magnesium silver antimonide (F-43m, #216) was studied in r2SCAN, where its atomic volume equals 23.0 Å³/atom. In the lab, MgAgSb (I-4c2) shows a volume of 22.27 Å³/atom (diffraction). rock-salt boron monophosphide was studied in HSE06, where its computed VBM–CBM gap equals 0.00 eV. Measurements on BP (adamantine, F-43m) find a band gap of 2.0 eV (300 K). Within r2SCAN, CoAl6 (Cmcm, #63) is found to have a theoretical density of 3.57 g/cm3, an energy above the lowest-energy combination of other phases of 59 meV/atom, a cohesive energy of the solid of 3.92 eV per atom and a total DOS at the Fermi energy of 0.42 per eV per atom. Ca3Zn2Ge3 (Cmcm, #63) was studied in r2SCAN, where its ΔHf equals -0.59 eV per atom. Within AFQMC on cohesion (with the RPA's size correction), AgCd2InSe4 (I-42m, #121) is found to have a cohesive energy from auxiliary-field quantum Monte Carlo of 2.91 eV per atom and a relative correlation contribution to the cohesive energy of 43 %. Within r2SCAN, CuVO3 (Im-3, #204) is found to have an atomic volume of 9.4 Å³/atom. Within r2SCAN, pyrite-type MnTe2 (Pa-3) is found to have a shear modulus μ of 27 GPa and an elastic modulus (E) of 67 GPa. Within derived from r2SCAN and from the RPA on formation and cohesion (on r2SCAN's orbitals), Pb2HfZrO6 (R3, #146) is found to have a RPA–DFT formation energy discrepancy of 0.016 eV per atom. Within HSE06, TaBO4 (I41/amd) is found to have a computed smallest direct gap of 5.29 eV and a computed band gap including spin-orbit coupling of 5.25 eV. Within r2SCAN+rVV10, cadmium(II) telluride is found to have a bulk modulus of 42 GPa. In the lab, CdTe (F-43m) shows a bulk modulus of 42 GPa (zincblende). Hf3SiO8 (P-43m, #215) was studied in HSE06, where its computed smallest direct gap equals 6.07 eV and its computed band gap including spin-orbit coupling equals 6.03 eV. Within HSE06, Ag3SbS3 (P21/c) is found to have a computed smallest direct gap of 2.55 eV, a theoretical density of 5.56 g/cm3 and an energy above the lowest-energy combination of other phases of 5 meV/atom. Experimentally, it has a density of 5.94 g/cm³ (pyrostilpnite). Within r2SCAN, ScV2O4 (I41/amd) is found to have a ΔHf of -2.95 eV per atom. Within r2SCAN, RuIr3O8 (Immm, #71) is found to have a bulk modulus of 289 GPa. stannite Cu2HgGeTe4 (I-42m) was studied in r2SCAN+rVV10, where its theoretical density equals 6.71 g/cm3, its energy above the lowest-energy combination of other phases equals 1 meV/atom and its cohesive energy of the solid equals 3.01 eV per atom. Measurements on Cu2HgGeTe4 (I-42m) find a density of 6.743 g/cm³ (tetragonal, calculated from X-ray cell). CoPt4 (I4/mmm, #139) was studied in r2SCAN, where its bulk modulus equals 254 GPa. Within r2SCAN, Cu11Mn13O32 (C2/m, #12) is found to have a theoretical density of 5.64 g/cm3, an energy above the lowest-energy combination of other phases of 8 meV/atom and a cohesive energy of the solid of 4.71 eV per atom. Within r2SCAN, BaMo6Se8 Chevrel phase is found to have a shear modulus μ of 13 GPa and an elastic modulus (E) of 36 GPa. Na3Sc(BO3)2 (P2_1/c, #14) was studied in HSE06, where its computed smallest direct gap equals 5.56 eV. Within r2SCAN+DMFT at 600 K with a fixed double counting, paramagnetic, SrCo2GeN (Cmcm, #63) is found to have a DMFT bandgap Eg in the PM phase of 0.0 eV, a m*/m_DFT from DMFT of 1.40, a Sommerfeld parameter γ per f.u. in dynamical mean-field theory (DMFT) of 7.6 mJ/(mol K²), a largest instantaneous local magnetic moment along one axis from DMFT of 1.48 Bohr magnetons and a largest persistent on-site moment along one axis in the paramagnetic DMFT solution of 0.19 Bohr magnetons. Within r2SCAN+DMFT at 600 K with a fixed double counting, paramagnetic, Ti4CoBi2 (I4/mcm) is found to have a DMFT bandgap Eg in the PM phase of 0.0 eV, a m*/m_DFT from DMFT of 1.32, an instantaneous local moment (DFT+DMFT) of 1.631 Bohr magnetons and a long-lived local magnetic moment (DMFT) of 0.20 Bohr magnetons. Within r2SCAN, the (130) facet of La2AgAuCd (Cmmm, #65) is found to have a work function φ of 3.05 eV. Within r2SCAN+U, monoclinic CuMnO2 is found to have a computed smallest direct gap of 1.41 eV. Within r2SCAN+U, LiCrGe2O6 (C2/c, #15) is found to have a shear modulus μ of 59 GPa and an elastic modulus (E) of 151 GPa. Within PBEsol+DMFT at 600 K with a fixed double counting, paramagnetic, Ca2RuIrO6 (C2/m) (double counting: fixed, bands: pbesol, kelvin: 600) is found to have a DMFT bandgap Eg in the PM phase of 0.0 eV, a largest persistent on-site moment along one axis in the paramagnetic DMFT solution of 1.13 Bohr magnetons and a largest instantaneous local magnetic moment along one axis from DMFT of 1.768 Bohr magnetons. Within RPBE against the same mixture relaxed again, Ti3S (Cmcm, #63) (compare: mixture) is found to have a RPBE energy relative to the mixture of competing phases of -7 meV/atom. The (10-13) facet of Zr2MnFe3 (P6_3/mmc, #194) was studied in r2SCAN, where its specific surface energy equals 2.23 J/m². The (11-23) surface of Li6MgGa2 (R-3m) was studied in r2SCAN, where its work function φ equals 3.29 eV. Within r2SCAN, zinc carbodiimide (I-42d, #122) is found to have an atomic volume of 13.1 Å³/atom. Experiment gives it a volume of 13.16 Å³/atom (293 K, diffraction). Within r2SCAN, ZrTaSb (I4/mmm) is found to have a theoretical density of 10.35 g/cm3, an energy above the lowest-energy combination of other phases of 16 meV/atom, a cohesive energy of the solid of 5.91 eV per atom and a total DOS at the Fermi energy of 0.46 per eV per atom. NiCd3 (P4_2/mnm, #136) was studied in r2SCAN, where its shear modulus μ equals 26 GPa and its elastic modulus (E) equals 70 GPa. Cu2AlBSe4 (I-4, #82) was studied in HSE06, where its computed smallest direct gap equals 2.64 eV.